DFT results

Formula; Space group; Case; Method; Remark; Result; experimental value
Ba3Rh2In2; C2/m; -; r²SCAN+rVV10; -; computed energy gap 0.0 eV; -
Zr7O11N2; P1; -; r2SCAN meta-GGA; -; conduction-band effective mass 8.47 m0; -
SrPd4Sb2; P4_2/mnm; -; r2SCAN meta-GGA; -; "mass density 8.91 g/cm3; energy above the convex hull of competing phases 31 meV per atom; cohesive energy (E_coh) 4.00 eV per atom; density of states at the Fermi level 0.46 per eV per atom"; -
TaVW; Imma; -; the Boltzmann equation for a metal (r²SCAN, scaled by Ziman's formula, with PBEsol's spin-orbit correction); -; phonon contribution to the electrical resistivity at 77 K (Ziman formula) 1.69 micro-ohm cm; -
Ta2S9; P-1; -; r²SCAN+rVV10; -; total magnetic moment per atom 0.0 Bohr magnetons per atom; -
sphalerite-type CdTe; -; -; r²SCAN+rVV10; -; r2SCAN-BTE phonon thermal conductivity at 300 K, maximised over all directions 5.39 W/(m K); -
chalcopyrite ZnGeSb2; I-42d; gap: G0W0, wavelength: 365, period: 100, width: 30, height: 150; Meep, on r²SCAN with the gap of G0W0 from r²SCAN; -; "WGP ER (λ = 365 nm) 43.6 dB; 365 nm transmittance as a wire-grid polarizer 61 %"; -
Dy2Y2Ir3; R-3m; -; r2SCAN meta-GGA; 4f levels left out; computed energy gap 0.0 eV; -
CaZrN2; R-3m; -; r²SCAN with the gap of HSE06, with independent particles; -; "Im(ñ) of the film at 365 nm 0.88; n_film(365 nm) 2.96"; -
Mg2ZnBN3; P6_3/mmc; -; r2SCAN meta-GGA; -; "mass density 3.27 g/cm3; energy above the convex hull of competing phases 12 meV per atom; cohesive energy (E_coh) 4.50 eV per atom"; -
Zn2VN3; Cmc2_1; -; r2SCAN meta-GGA; -; "Debye sound velocity 3.95 km/s; fastest elastic wave speed in any crystal direction 7.26 km/s; minimum sound velocity over all directions 3.30 km/s; polycrystalline specific acoustic impedance ρv_L 37.5 MRayl; amorphous limit of the lattice thermal conductivity at 300 K from the Cahill model 1.24 W/(m K)"; -
wolframite-type ScNbO4; P2/c; -; HSE06 hybrid DFT; -; computed energy gap 5.1 eV; optical gap = 4.8 eV (from a fit with excitons, not a Tauc plot, at room temperature, by diffuse reflectance, on a powder)
antifluorite Li2Te; Fm-3m; -; r2SCAN meta-GGA; -; total magnetic moment per atom 0.0 Bohr magnetons per atom; -
Ag2CdSiTeSe3; Cm; (010) surface; r2SCAN meta-GGA; -; surface energy σ 0.4 J m⁻²; -
CuCd2GaTe4; I-42m; gap: own, wavelength: 589, thickness: 500; r²SCAN with independent particles and HSEsol's gap, where absorption reaches 1 per μm; -; threshold energy hν for an absorption coefficient of 1 per micron 1.37 eV; -
SO2; Aea2; -; HSE06 hybrid DFT; -; computed energy gap 4.1 eV; -